Computed values

According to PBEsol, hcp Sr has a resistivity times mean free path, ρλ (in the basal plane) of 41.62 10⁻¹⁶ Ω m² and a resistivity times mean free path, ρλ (along c) of 19.91 10⁻¹⁶ Ω m².
According to CHGNet 0.3.0 (machine-learned potential), AgBiSeTe (space group No. 160) (+1.2% (11-20) biaxial strain) has an energy relative to the unstrained cell of 0.134 meV/atom and a mean in-plane stress, positive in tension of 0.033 GPa.
At the PBE level, ordered Mg0.25Cd0.5Zn0.25S (space group No. 156) (-2.4% axial strain in the [11-20] direction) shows a calculated band gap of 1.57 eV.
At the BLYP level, Cs2SiF6 (space group No. 225) shows a mean electron mass of 0.51 m_e.
According to MACE-MPA-0 (machine-learned potential), AlTaS4 (space group No. 65) (+1% axial strain in the [100] direction) has a volume of 20.9 Å³/atom.
At the MACE-MPA-0 (machine-learned potential) level, Mg3CdZn2O6 (space group No. 8) (+1.2% (001) biaxial strain) shows a volume of 13.1 Å³/atom.
According to r2SCAN+rVV10, ordered Mg0.5Zn0.5S0.5Se0.5 (space group No. 156) (same cell size and shape as CdZnSSe) has a calculated band gap of 2.10 eV.
At the LDA level, SiC4 (space group No. 160) shows a calculated smallest direct gap of 2.650 eV.
According to PBEsol, ZrSn3O8 (space group No. 3) (same cell size and shape as Sn3GeO8) (remark: doubtful) has a hole mass (harmonic mean over directions) of 2.729 m_e.
At the MS2 level, ordered Sn0.25Ge0.5Si0.25O2 (space group No. 12) (+1% (001) biaxial strain) shows a volume of 9.8 Å³/atom.
At the PBEsol level, RhCo (space group P-6m2) (+3% biaxial strain in the (0001) plane) shows a volume of 12.8 Å³/atom.
According to optB88-vdW, MnZnTe2 (space group No. 164) (remark: not the ground state) has a density of states within about 0.2 eV of the Fermi level of 0.365 states/eV per atom, a mean Fermi velocity of 3.681 10⁵ m/s, a spin polarisation near the Fermi level of 9.79 % and a largest spin moment on one atom of 4.417 μB.
According to LDA, ordered PbGe0.5Sn0.5 (space group No. 156) (3 GPa) has a density of states within about 0.2 eV of the Fermi level of 0.360 states/eV per atom.
At the TPSS level, ErSb (space group Fm-3m) (on the lattice of ErAs) shows a spin polarisation near the Fermi level of -93.24 % and a largest spin moment on one atom of 2.658 μB. Experimentally, unstrained ErSb (rock salt) has an ordered moment of 7 μB (for Er).
At the PET-MAD-S 1.6 (machine-learned potential) level, In4Al3P7 (space group No. 160) shows an energy of formation of -0.50 eV/atom.
According to CHGNet 0.3.0 (machine-learned potential), Ti2MnFe (space group No. 123) (+0.75% (001) biaxial strain) has a volume of 13.2 Å³/atom.
According to PBE+D3(BJ), ordered In0.75Ga0.25Te0.25Se0.75 (space group No. 156) has a lattice constant a of 4.037 Å, a lattice constant c of 16.77 Å, a density of 5.462 g/cm³, a mean distance to the nearest neighbour of 2.650 Å, a shortest distance from Te to its first shell of neighbours of 2.799 Å and a longest distance from Te to its first shell of neighbours of 2.799 Å.
At the PBEsol level, Hf2TiSiO8 (space group I-4m2) (+3.6% shear strain between [110] and [001]) shows a lowest optical phonon at the zone centre (negative if imaginary) of 109.6 cm⁻¹, a mean electronic relative permittivity of 4.511 and a long-wavelength refractive index (mean over directions) of 2.124.
At the r²SCAN level, a sheet of BiSbSe3 (+1% biaxial strain in its plane) (remark: doubtful) shows an ionization energy of 5.91 eV.
At the SCAN level, monoclinic K2SnCl6 (remark: doubtful: it includes the strain energy of another functional's geometry) shows an energy relative to the Fm-3m structure of -7.90 meV/atom.
According to r²SCAN, SiGe (space group Cm) has a lowest optical phonon at the zone centre (negative if imaginary) of 66.21 cm⁻¹.
At the MS2 level, alpha-quartz SiO2 (space group No. 152) (-1% (0001) biaxial strain) shows a volume of 12.6 Å³/atom. Experimentally, unstrained SiO2 (P3221) has a volume of 12.55 Å³/atom (diffraction).
At the RPBE level, Ti2Nb2CN3 (space group No. 47) (-1% (100) biaxial strain) (remark: doubtful: the k-mesh, or the interpolation on it, may be too coarse) shows a density of states within about 0.2 eV of the Fermi level of 0.400 states/eV per atom.
At the PBEsol level, orthorhombic PbCl2 (+2.25% (010) biaxial strain) shows an energy relative to the unstrained cell of 1.982 meV/atom and a mean in-plane stress, positive in tension of 0.710 GPa.